DFT results

- Os2TiAl (P63/mmc), (10-13) surface: r²SCAN surface energy 2.06 J/m²
- zinc-blende GaN (F-43m): r2SCAN, for one domain at 0 K size of the longitudinal piezoelectric coefficient d along c 0.0 pC/N
- Cu4B4TeSe7 (P1): r²SCAN net moment 0.00 μB per atom
- Ba2FeS5Sb (#62): r2SCAN+rVV10 energy of formation -1.43 eV per atom
- Cs2InGaTe4 (C2/c): r2SCAN+rVV10 density 4.86 g/cm³, energy above competing phases 4 meV/atom, cohesive energy 3.06 eV/atom
- InNaSn (#186): r²SCAN volume 26.8 Å³ per atom
- B10Mg7Si2 (#31): r2SCAN, from the Fermi surface mean plasma frequency 3.97 eV
- MgAs2Te2Se2 (R-3m), temperature: 300, bands: hse06, carriers: electrons, doping: 19: AMSET without the carriers' screening of phonons (r2SCAN's bands fitted to HSE06's, with spin-orbit coupling) Seebeck coefficient with 10¹⁹ electrons per cm³ at 300 K by AMSET -276 μV/K, peak power factor with electrons at 300 K by AMSET 45.9 μW/(cm K²), peak power factor with electrons at 300 K by AMSET along the best axis 46.4 μW/(cm K²), ratio of the best axis's peak power factor with electrons at 300 K by AMSET to the worst axis's at that doping 1.0, peak figure of merit with electrons at 300 K for an assumed lattice 0.55
- CdO8Sn2Te (#15): r²SCAN volume 12.1 Å³ per atom
- Sc25Pt4Au21Sn21Sb4 (R3m): HSE06 calculated band gap 0.40 eV
- RuIr3BeSi2 (Pnma): r²SCAN highest zone-centre line's slope with pressure 2.84 cm⁻¹ per GPa, highest zone-centre line's Grüneisen parameter 1.75, highest Raman-active line's slope with pressure 2.98 cm⁻¹ per GPa, least Grüneisen parameter of a zone-centre line above 50 cm⁻¹ 1.37, bulk modulus under hydrostatic pressure 278 GPa, highest vibration at Γ, without the longitudinal shift 451 cm⁻¹
- CeFe4Sb12 (Im-3): r²SCAN density 7.94 g/cm³, energy above competing phases 47 meV/atom, cohesive energy 3.25 eV/atom, states at Fermi level 0.22 per eV per atom
- B2CPt2Y (#139): r²SCAN energy of formation -0.70 eV per atom
- Si4TiW (#123): r²SCAN net moment 0.00 μB per atom
- B4GeO14SiSr4 (#1): r²SCAN (remark: without LO-TO splitting) top optical phonon 1416 cm⁻¹
- ReSi3Ta4 (#140): r²SCAN density 13.51 g/cm³, energy above competing phases 32 meV/atom, cohesive energy 7.26 eV/atom, states at Fermi level 0.52 per eV per atom
- AlInSb2 (#122): r2SCAN+rVV10 volume 31.7 Å³ per atom
- Ag2BeSnTe4 (I-4): r²SCAN calculated least direct gap 0.75 eV
- (100) IrLaNdO6Rh surface (#4): r²SCAN surface energy 1.62 J/m²
- BN2OP (#9): GW (G0W0@r2SCAN) calculated band gap 8.28 eV
- AsBO3 (#19): r²SCAN bulk modulus 16 GPa
- (110) F6K2OW surface (#8): r2SCAN+U+rVV10 surface energy 0.20 J/m²
- Cu2Ge5P8Zn (#119): r2SCAN+rVV10 net moment 0.00 μB per atom
- HgS (#216), temperature: 300: Boltzmann equation in PET-MAD, on a structure that the potential relaxed and DFT didn't mean width of the phonons, as a share of their frequency, at 300 K by the Boltzmann equation in a learned potential 12.68 %
- ZnAl4As4Se (R3m), temperature: 300, mass of: Zn, mass: 27.0: Boltzmann equation in PET-MAD, on a structure that the potential relaxed and DFT didn't, with Zn's mass set to 27 mean lattice thermal conductivity at 300 K by the Boltzmann equation in a learned potential, with one element's mass changed 40.06 W/(m K), lattice thermal conductivity in its best direction at 300 K by the Boltzmann equation in a learned potential, with one element's mass changed 43.31 W/(m K), lattice thermal conductivity in its worst direction at 300 K by the Boltzmann equation in a learned potential, with one element's mass changed 33.56 W/(m K), ratio of the best direction's lattice thermal conductivity to the worst's at 300 K by the Boltzmann equation in a learned potential, with one element's mass changed 1.29, mean lattice thermal conductivity with one isotope of each element at 300 K by the Boltzmann equation in a learned potential, with one element's mass changed 41.00 W/(m K), mean width of the phonons, as a share of their frequency, at 300 K by the Boltzmann equation in a learned potential, with one element's mass changed 0.52 %
- AlN2Y (#152): r²SCAN electronic permittivity 5.62, lowest optical vibration at Γ 100 cm⁻¹, highest vibration at Γ, with the longitudinal shift 890 cm⁻¹, mean frequency of the polar vibrations 202 cm⁻¹
- GeTe (#36): r2SCAN+D4 volume 28.1 Å³ per atom [experimental value: GeTe (Fm-3m): volume = 26.81 Å³/atom (diffraction)]
- (010) CdCs4HgSn2 surface (#51): r2SCAN+rVV10 surface energy 0.23 J/m²
- S3Sb4Se3 (#11): HSE06 calculated least direct gap 1.64 eV [experimental value: S3Sb4Se3 (alloy, Pnma): band gap = 1.33 eV (nanostructure, optical absorption)]
- Fe3Ir2S12Te (#11): r²SCAN electronic permittivity by r2SCAN 15.29
- CdGa4As2Se4 (C222): r2SCAN+rVV10 shear modulus 27 GPa, Young's modulus 68 GPa
- As2ClCs2Zn2 (#139): r²SCAN energy of formation -0.95 eV per atom